Experimentally, unstrained SrS (NaCl type, Fm-3m) has a smallest direct gap of 4.83 eV (single crystal, 2 K, direct gap at X point). We ran mBEEF on rock-salt strontium monosulfide (space group Fm-3m) (under uniaxial strain of +1.6% in the [111] direction, other dimensions fixed) and found that its calculated smallest valence-to-conduction band gap at the same k-point is 3.806 eV. We ran r2SCAN+D4 on MgCd4O5 (space group I-4) (remark: doubtful) and found that its mean high-frequency relative permittivity is 5.217 and its static refractive index n(0) averaged over directions is 2.284. We ran r²SCAN on CoNi3 (space group R-3m) (+1.6% biaxial strain in the (0001) plane) and found that its lowest zone-centre optic mode frequency (negative when imaginary) is 105.2 1/cm. We ran r²SCAN on rhombohedral Fe5Mn3 (space group R32) and found that its lowest zone-centre optic mode frequency (negative when imaginary) is 78.03 1/cm. When trigonal Ga2Cu2Ge (space group P-3m1) is calculated with MACE-MPA-0 (machine-learned potential) (remark: without LO-TO splitting), the maximum zone-center phonon frequency (no LO-TO splitting) is 164 1/cm. Experimentally, unstrained SnAg3 (Pmmn) has a volume of 18.49 Å³/atom (diffraction). We ran SCAN+rVV10 on epsilon-SnAg3 (-1% (001) biaxial strain) and found that its volume per atom is 18 Å3/atom. We ran vdW-DF3-opt1 on rhombohedral La2SbSe (space group R-3m) (lattice fixed to that of La2AsSe) and found that its density of states N(E) averaged over approximately EF ± 0.2 eV is 0.408 states/eV per atom and its average vF is 5.968 10⁵ m/s. We ran LDA on rhombohedral Zn3S2Se (space group R3m) and found that its volume per atom is 20 Å3/atom. We ran MACE-MPA-0 (machine-learned potential) on tetragonal TiSiC2 (space group P-4m2) (under uniaxial strain of -1% in the [001] direction) and found that its lowest zone-centre optic mode frequency (negative when imaginary) is 122.0 1/cm. When orthorhombic AlMo2Ti (space group Ama2) is calculated with r²SCAN, the bulk resistivity at room temperature is 105 μΩ cm. We ran MS-B86bl on YAu2Al2 (space group I4/mmm) and found that its calculated bandgap is 0.0 eV. When cubic AgRb2AsF6 (space group Fm-3m) is calculated with N12, the static dielectric constant κ is 16. When rhombohedral PdHf2N (space group R3m) is calculated with PET-OMAD-S (machine-learned potential), the G_VRH is 68.20 GPa, the VRH-averaged elastic modulus E is 181.4 GPa, the single-crystal elastic constant C11 is 268.4 GPa, the single-crystal elastic constant C12 is 122.0 GPa, the single-crystal elastic constant C13 is 129.9 GPa and the single-crystal elastic constant C33 is 304.9 GPa. We ran HSE03 on tetragonal CoV2 (space group I4/mcm) (lattice fixed to that of Ta2Co) and found that its density of states N(E) averaged over approximately EF ± 0.2 eV is 1.058 states/eV per atom. When HfRu2B2 (space group I4/mmm) (at 8 GPa) is calculated with PBEsol (remark: without LO-TO splitting), the maximum zone-center phonon frequency (no LO-TO splitting) is 624 1/cm. When rhombohedral PbGe3O8 (space group R-3) is calculated with PBEsol, the volume per atom is 10 Å3/atom. When tetragonal Sn2AuAg (space group P4/mmm) (lattice fixed to that of AgInSn2) is calculated with HSEsol, the calculated bandgap is 0.0 eV. When monoclinic AlGaInN3 (space group Cm) (+1.6% (010) biaxial strain) is calculated with SevenNet-0 (machine-learned potential), the volume per atom is 13 Å3/atom. When triclinic Hg3Sb2I2 (space group P-1) is calculated with r2SCAN+D3(BJ), the formation enthalpy is -0.2 eV per atom. When orthorhombic Ga2CuCaSi (space group Imm2) is calculated with rSCAN, the density of states N(E) averaged over approximately EF ± 0.2 eV is 0.194 states/eV per atom. We ran HSE12s on HfTaW2Si2 (space group Fmm2) and found that its volume per atom is 16 Å3/atom. When tetragonal Al2Ni5Co (space group I4/mmm) is calculated with MEAM (force field), the volume per atom is 11 Å3/atom. When tetragonal Fe3WSi2 (space group P4/mmm) (under uniaxial strain of -0.75% in the [100] direction) is calculated with HSE06, the calculated bandgap is 0.0 eV. We ran PET-OMat-S (machine-learned potential) on BaSrAu2Ga2Sn4 (space group Amm2) and found that its K0 is 51 GPa.